Computed values

Formula	Symmetry	Case	Theory	Remark	Result	lab value
RbCaVCl6	No. 149	-	mBEEF	doubtful: it includes the strain energy of another functional's geometry	energy of formation -2.12 eV/atom	-
Sc3Rh	No. 62	(0 0 1)-oriented surface, 9.0 Å film	PBEsol	-	work function 2.88 eV	-
Pt2Al3	No. 164	indium substitutional on platinum (In_Pt), 8.33% In	HSE06	-	density of states within about 0.4 eV of the Fermi level 0.151 states/eV per atom	-
Ti3Cu4	No. 139	magnesium substitutional on titanium (Mg_Ti) (10-fold site), 1 in 15	SevenNet-0 (machine-learned potential)	-	substitution energy 0.17 eV	-
stannite Cu2HgSiTe4	-	zinc substitutional on copper (Zn_Cu), 1 in 8	HSE06	-	calculated widest gap near the Fermi level 0.712 eV; calculated gap between filled and empty levels 0.000 eV	-
Ba2VO4	No. 14	chlorine substitutional on oxygen (Cl_O) (site 3 of 4), 1 in 16	HSE06	-	calculated gap between filled and empty levels 2.521 eV; net spin moment of the cell 5 μB; largest spin moment on one atom 1.381 μB	-
Hf4SnSe8Te2	No. 156	antimony substitutional on tellurium (Sb_Te) (site 1 of 2), 1 in 6	HSE06+D3(BJ)	-	density of states within about 0.4 eV of the Fermi level 0.102 states/eV per atom	-
Ag3In4Sn	No. 156	gallium substitutional on indium (Ga_In) (next to 3 Ag and 9 In), 1 in 16	r²SCAN+rVV10+SOC	doubtful: it includes the strain energy of another functional's geometry	substitution energy 0.14 eV	-
Ta3Nb2VC6	P3m1	Ti substituting for Ta (site 2 of 3), 1 in 12	r2SCAN	doubtful: the cells may differ in a second way, such as a distortion that only some of them made, so their differences needn't come from the stated change	substitution energy -1.00 eV	-
TaV3Ga2C2	No. 156	iron substitutional on vanadium (Fe_V) (site 1 of 3), 8.33% Fe	TM	-	density of states within about 0.4 eV of the Fermi level 0.555 states/eV per atom; spin polarisation near the Fermi level -2.11 %; largest spin moment on one atom 1.909 μB	-
CdZn2SSe2	No. 8	-	r2SCAN	-	volume 23.4 Å³/atom	-
SnGe4C	No. 8	indium substitutional on germanium (In_Ge) (next to 1 C), 4.17% In	HSEsol	-	density of states within about 0.4 eV of the Fermi level 0.084 states/eV per atom	-
Ga3AlSbAs3	No. 38	-	MACE-MPA-0 (machine-learned potential)	-	energy of formation -0.30 eV/atom	-
La4PdPtN4	No. 65	-	r2SCAN	-	mean distance from Pd to its 2 nearest neighbours 2.121 Å	-
Sc2AgGa2	No. 12	(0 1 0)-oriented surface, 4.2 Å film	rMS-RPBEl	-	density of states within about 0.2 eV of the Fermi level 1.043 states/eV per atom	-
LaSbO4	No. 88	(0 0 1)-oriented surface, 5.8 Å film	optB88-vdW	-	electron affinity 3.89 eV	-
HP2-SiS2	No. 14	-	HSE12s	-	calculated widest gap near the Fermi level 3.886 eV; calculated gap between filled and empty levels 3.886 eV	-
Ba2GaBi5	No. 107	-	r2SCAN	-	density of states within about 0.4 eV of the Fermi level 0.486 states/eV per atom	-
K3BiAs6Se12	No. 147	neutral selenium interstitial (Se_i), 44-atom cell, from the pure elements	LAK	doubtful: it includes the strain energy of another functional's geometry	defect formation energy 0.98 eV	-
NbZn3	No. 187	-	HSE06	-	volume 15.9 Å³/atom	NbZn3 (Pm-3m): volume 15.22 Å³/atom (diffraction)
MgYSc2Cu4	No. 166	iron substitutional on copper (Fe_Cu) (11-fold site), 1 in 16	PBEsol	-	density of states within about 0.4 eV of the Fermi level 0.664 states/eV per atom	-
β-potassium tetrahydridoborate	-	zinc-on-boron substitution, 1 out of 8	r²SCAN+D3(BJ)	-	net spin moment of the cell 1 μB; largest spin moment on one atom 0.123 μB	-
KTlO2	No. 166	(11-20)-oriented surface, 8.6 Å film	PBEsol	-	calculated smallest direct gap 1.342 eV	-
W2FeB2	P4/mbm	Ni substituting for Fe, 1 in 6	HSE06	doubtful: the cell isn't fully relaxed	density of states within about 0.4 eV of the Fermi level 0.317 states/eV per atom; spin polarisation near the Fermi level 13.58 %; net spin moment of the cell 12.92 μB; largest spin moment on one atom 2.708 μB	-
CuIn6Sb2	No. 189	-	BEEF-vdW	doubtful: it includes the strain energy of another functional's geometry	energy of formation 0.06 eV/atom	-
Hf2CN	No. 160	neutral antisite nitrogen on the carbon sublattice (N_C), 28-atom cell, from the pure elements	r²SCAN+D3(BJ)-ATM	-	defect formation energy -2.38 eV	-
Al3BN2P2	P3m1	-	HSE06	-	density of states within about 0.2 eV of the Fermi level 0.018 states/eV per atom	-
MgW4Ir5	No. 123	manganese substitutional on tungsten (Mn_W) (site 1 of 2), 1 in 16	r2SCAN	-	lattice constant a 2.790 Å; lattice constant c 19.08 Å; mean distance from the doped site to its 12 nearest neighbours 2.723 Å; change in volume per atom -0.382 %	-
AuCuIn4	P4/mmm	neutral Cu vacancy, 24-atom cell	LDA	-	density of states within about 0.4 eV of the Fermi level 0.357 states/eV per atom	-
YBiO4	No. 13	-	HISS	-	calculated smallest direct gap 2.985 eV; hole mass (harmonic mean over directions) 2.527 m_e	-
Ga2Al3As3Sb2	Imm2	(100) surface, 8.3 Å film	PBEsol	-	ionization energy 4.78 eV	-
Ta3MoS7Se	No. 160	neutral antisite molybdenum on the tantalum sublattice (Mo_Ta) (site 2 of 3), 36-atom cell, from the pure elements	rVV10	-	defect formation energy 0.64 eV	-